Simulation summary

## orthorhombic Ga<sub>2</sub>TeSe (#62), 2D sheet, 1 layer thick
PBEsol+D3 results
formation energy: -0.4 eV per atom

## rhombohedral potassium niobate (#148)
AM05 results
remark: doubtful: it includes the strain energy of another functional's geometry
formation energy: -2.6 eV per atom
measured: KNbO3 (orthorhombic perovskite, Amm2): formation enthalpy = -1336 kJ/mol (powder, 298 K, oxide melt solution calorimetry with thermochemical cycle)